According to optB88-vdW//rev-vdW-DF2, the dissociation step *SiH3OH → *SiH3 + *OH on the (111) facet of Mo (remark: not checked against measurements) has a reaction energy (each species adsorbed separately) of -1.27 eV.
At the r2SCAN level, a Zn atom (bonded to 5 O; 2.89 Å from the defect) at interstitial H (charge -1; as a hydroxyl; nearest metals Zn at 2.3 Å, Zn at 2.3 Å, Zn at 2.6 Å, Zn at 2.7 Å and Zn at 2.9 Å) in amorphous indium zinc oxide with an atomic In:Zn ratio of 1:5 (remark: not checked against measurements; a learned potential made the glass; it may ionize in a larger cell; metals trap two of the electrons, and in HSE06 such forms are almost never as stable as charge +1; without the cell's charged background, about 0.2 eV higher per unit of positive charge; with the core hole its sign may differ) shows an initial-state Zn 1s binding-energy shift (relative to its element's mean in the defect-free film) of -0.23 eV and an initial-state Zn 1s binding-energy shift (relative to the same atom without the defect) of 0.12 eV.
According to HISS, P on O's site in α-Al2O3 (R-3c) (net spin 0 μB at charge +5 and 1 μB at charge +4) (remark: it has rearranged away from the named sites; an unsure charge correction; such values missed their lab check) has a relaxation energy (charge +5, from the geometry of charge +4) of 1.45 eV, a Huang Rhys factor (charge +5, from the geometry of charge +4) of 21, an effective phonon energy (charge +5, along the +5/+4 configuration coordinate) of 61 meV, a relaxation energy (charge +4, from the geometry of charge +5) of 1.38 eV, a Huang Rhys factor (charge +4, from the geometry of charge +5) of 20 and an effective phonon energy (charge +4, along the +5/+4 configuration coordinate) of 61 meV.
At the a collision-limit estimate on ωB97M(2)//PBE0-D3(BJ) level, the gas-phase reaction AlCl3(NCMe) → AlCl3 + MeCN (NCMe: acetonitrile) (remark: not checked against measurements) shows a log10 of an upper bound on the high-pressure rate constant in s⁻¹ (200 °C) of 4.5, a log10 of an upper bound on the high-pressure rate constant in s⁻¹ (300 °C) of 6.8 and a log10 of an upper bound on the high-pressure rate constant in s⁻¹ (400 °C) of 8.4.
According to B3LYP-D4/C-PCM with 12 explicit outer waters, [MoO(OH)2(H2O)3]⁺ in aqueous solution (doublet state, octahedral geometry) has a mean bond length from Mo to oxo of 1.683 Å, a mean bond length from Mo to hydroxide of 1.942 Å, a mean bond length from Mo to water of 2.212 Å, a mean number of hydrogen bonds donated to the outer waters of 7.3 and a mean number of hydrogen bonds accepted from the outer waters of 3.
At the scalar-relativistic r²SCAN level, an isolated Nb⁰–Tl⁰ atom pair (lowest electronic state located, positive if the negative end points away from Tl) shows a dipole moment (0.35 Å apart) of -1.15 D, a dipole moment (0.4 Å apart) of -3.81 D, a dipole moment (0.45 Å apart) of -1.43 D, a dipole moment (0.5 Å apart) of -3.22 D, a dipole moment (0.6 Å apart) of -5.08 D and a dipole moment (0.7 Å apart) of -5.98 D.
At the r²SCAN on HSE06 geometries level, the vacancy-fluorine pair (Va_{Zn}–F_{O}) in ZnO (zinc monoxide) (defect charge +1, total spin 1, approximate point group Cs) shows a net spin on all the F atoms of 0.00 electrons, a net spin on all the O atoms of 1.82 electrons and a net spin on all the Zn atoms of 0.18 electrons.
At the r²SCAN ΔSCF on r²SCAN+rVV10 geometries level, a surface Ir atom (bonded to H and 9 Ir, and to Si of the adsorbate; 1.1 Å below the adsorbate-free surface's top heavy atom; one of 3 alike) beside reacted trisilylamine (split into H4NSi3 (on Ir and O) and 5 × H (on Ir)) on Ir(111)-(2×2)-O (θ = 1/4, fcc sites) (coverage = 0.98/nm2) (remark: its lab check passed, but had no case like this; other products may be lower) shows a core-level Ir 4f7/2 binding energy (from the Fermi level, calibrated to one measured line) of 60.73 eV, a core-level Ir 4f7/2 binding-energy shift (relative to the substrate's own line) of -0.07 eV, an initial-state part of the Ir 4f7/2 shift (relative to the substrate's own line) of -0.38 eV and a final-state (screening) part of the Ir 4f7/2 shift (relative to the substrate's own line) of 0.31 eV.
At the HSE06 on r²SCAN geometries level, an O atom (bonded to 3 In and 1 Zn; 3.19 Å from the defect) at an O vacancy holding one H (charge +1; as H on metal; the missing O was bonded to 1 In and 2 Zn; nearest metals Zn at 1.8 Å, In at 2.0 Å, Zn at 3.0 Å, Zn at 3.1 Å and Ga at 3.1 Å) in amorphous In-Ga-Zn oxide (In:Ga:Zn = 1:1:4) (remark: such values missed their lab check; a learned potential made the glass) shows a quadrupole coupling C_Q of ¹⁷O of 1.50 MHz.
At the PBEsol + Landauer transport level, Si substituting for Al at the Σ5 (310)[001] symmetric tilt grain boundary in CsCl-type NiAl (3.86 solute atoms per nm²) (remark: the same calculation in r2SCAN missed its lab check on pure metals' clean boundaries; may not be converged) shows a specific resistance added to the clean boundary's of 0.203 fΩ m², a specific resistance of 0.759 fΩ m², a mean electron reflection probability of 43.3 % and a Landauer conductance per area of 0.5704 ×10¹⁵ S/m².
According to PBEsol + Landauer transport, the fcc Cu(111) / ~10 Å melt-quenched Ti2ON / fcc Cu(111) junction (lowest-energy of 3 small models, layers bottom-up, close-packed directions parallel, leads aligned) (remark: the same calculation in r2SCAN missed its lab check on sharp joins of pure metals; a learned potential made the glass; its magnetic state is unsure) has a specific resistance of one spin channel alone (spin up) of 6.79 fΩ m² and a specific resistance of one spin channel alone (spin down) of 6.79 fΩ m².
At the r²SCAN ΔSCF on r²SCAN+rVV10 geometries level, an F atom (bonded to Si of the surface) of reacted SiF4 (split into F3Si (on O) and F (on Si)) on dried amorphous SiO2, with strained, exposed Si and 1.4 free OH per nm² (coverage 0.69 per nm²) (remark: not checked against measurements; one small patch, and a learned potential made the glass; the surface is metastable, as it has a lower form; other products may be lower) shows a core-level F 1s binding-energy shift (relative to F bonded to Si in gaseous SiF4) of -1.81 eV, an initial-state part of the F 1s shift (relative to F bonded to Si in gaseous SiF4) of -0.60 eV and a final-state (screening) part of the F 1s shift (relative to F bonded to Si in gaseous SiF4) of -1.21 eV.
At the r2SCAN level, an O atom (bonded to 1 In, 1 Ga and 2 Zn; 3.41 Å from the defect) at an O vacancy holding one H (charge +1; as H on metal; the missing O was bonded to 1 In, 1 Ga and 1 Zn; nearest metals Ga at 1.7 Å, Zn at 2.1 Å, In at 2.3 Å, Zn at 2.8 Å and Zn at 3.0 Å) in amorphous InGaZnO4 (remark: not checked against measurements; a learned potential made the glass; without the cell's charged background, about 0.2 eV higher per unit of positive charge; with the core hole its sign may differ) shows an initial-state O 1s binding-energy shift (relative to its element's mean in the defect-free film) of -0.07 eV and an initial-state O 1s binding-energy shift (relative to the same atom without the defect) of 0.15 eV.
According to PBEsol, Cd diffusion along the Σ5 (310)[001] symmetric tilt grain boundary in fcc Cu (remark: the same calculation in r2SCAN missed its lab check; may depend on the cell's width) has an activation energy including any defect formation (along [001]) of 1.70 eV, an activation energy in the easiest direction minus the bulk's of -0.14 eV and an activation energy in the easiest direction minus the bulk's, plus the segregation energy of -1.15 eV.
At the ωB97M-V/SMD//B3LYP-D4 with no outer waters level, [Cd(NO3)(H2O)5]⁺ in aqueous solution (distorted pentagonal bipyramidal, singlet, ligand bound by 2 O; ligand, in any protonation state: nitrate) shows a Wiberg bond order from Cd to the ligand's O of 0.07, a lowest Wiberg bond order from Cd to water of 0.09 and a highest Wiberg bond order from Cd to water of 0.11.
According to RPBE ΔSCF on r²SCAN+rVV10 geometries, a C atom (in C6H18N3Sn; bonded to 3 H and N; C-N 1.47 Å) of reacted Sn(NMe2)4 (split into C6H18N3Sn (on Al and Ru) and C2H6N (on Al and Ru)) on bare RuAl(110) (coverage 1.00 per nm²) (remark: not checked against measurements; other products may be lower) has a core-level C 1s binding-energy shift (relative to C bonded to 3 H and N in gaseous Sn(NMe2)4, after adding the adsorbate-free surface's work function) of -1.16 eV.
According to harmonic transition-state theory on RPBE//rev-vdW-DF2, the reaction SiH3OC(CH3)(CHC(CH3)(O))* → acac* + SiH3* on Rh(211) (acac: acetylacetonate) (remark: the path may rise further; it probably has a faster way to split; only an estimate, as no saddle converged; further bonds break past the saddle) has a log10 of the reaction probability per collision from the gas (300 °C) of -1.8.
According to rev-vdW-DF2, L12 Pt3Zn (Pm-3m) has a volume of 15.0 Å³/atom. Experimentally, Pt3Zn (Pm-3m) has a volume of 14.75 Å³/atom (diffraction).
At the HSE06 (partly with r²SCAN force constants) + Boltzmann transport (3- and 4-phonon and isotope scattering) level, zinc-blende ZnSe (F-43m) (300 K, relaxation-time approximation) shows a phonon mean free path (below which 10% of the heat is carried) of 14 nm, a phonon mean free path (below which 50% of the heat is carried) of 96 nm and a phonon mean free path (below which 90% of the heat is carried) of 1300 nm.
At the r2SCAN level, a substitutional lithium impurity at the hafnium site (Li_{Hf}) in monoclinic hafnium(IV) oxide (No. 14) (total spin moment of 1 μB in the 0 charge state and 0 μB in the -1 charge state) (remark: such values missed their lab check) shows an effective phonon energy (charge 0, along the 0/-1 configuration coordinate) of 26 meV, a relaxation energy (charge -1, from the geometry of charge 0) of 1.37 eV, a Huang Rhys factor (charge -1, from the geometry of charge 0) of 41, an effective phonon energy (charge -1, along the 0/-1 configuration coordinate) of 29 meV and an emission width at 0 K (electron capture at charge 0) of 0.56 eV.
According to LAK on r²SCAN geometries, an O atom (bonded to 3 In; 2.99 Å from the defect) at interstitial H (charge -1; as H on metal; nearest metals In at 1.9 Å, In at 1.9 Å, Zn at 2.8 Å, Zn at 2.9 Å and In at 3.1 Å) in amorphous In-Zn oxide (In:Zn = 5:1) (remark: such values missed their lab check; a learned potential made the glass; usually not the lowest form at this charge; includes a lasting rearrangement of the glass) has a quadrupole coupling C_Q of ¹⁷O of 5.22 MHz.
At the r²SCAN with a full core hole level, an O atom (neighbours In at 2.09 Å (which has 5 O), In at 2.18 Å (5 O), In at 2.27 Å (5 O), In at 2.41 Å (5 O); 2.61 Å from the defect) at an O vacancy (charge 0; the missing O was bonded to 2 In and 1 Ga; nearest metals In at 1.6 Å, In at 1.8 Å, Ga at 2.8 Å, In at 3.2 Å and In at 3.9 Å) in amorphous In-Ga-Zn oxide (In:Ga:Zn = 4:1:1) (1 eV broadening, energy scale calibrated to ZnO's measured peak) (remark: not checked against measurements; a learned potential made the glass; includes a lasting rearrangement of the glass) shows a peak cross-section of the O K-edge absorption (1st of 4 peaks) of 1.10 Mb, a peak cross-section of the O K-edge absorption (2nd of 4 peaks) of 0.87 Mb, a peak cross-section of the O K-edge absorption (3rd of 4 peaks) of 0.36 Mb and a peak cross-section of the O K-edge absorption (4th of 4 peaks) of 0.45 Mb.
At the r²SCAN+rVV10 on rescaled rev-vdW-DF2 geometries level, Si-terminated PtSi(011) with one Pt atom 4.0 Å below the surface replaced by Mg (b < a < c setting) (remark: the same calculation in rev-vdW-DF2 missed its lab check on pure metals) shows a substitution energy (Mg taken from solid Mg, Pt returned to solid Pt) of 1.76 eV.
At the r²SCAN-D4/SMD//B3LYP-D4 level, Si-N bond breaking by H2O (NH3-assisted, aqueous, Si3N4 cluster model Si(OH)3-NHSiH3) (explicit solvation by 3 further H2O, 1 mol dm⁻³ etchant, by an associative mechanism) (remark: this method missed its lab check; the change with temperature is unreliable; ωB97M-V's Si-N barriers are far below those from measured etch rates) shows a log10 of the Eyring rate per bond in s⁻¹ (80 °C, 1 mol/L of etchant) of 3.0.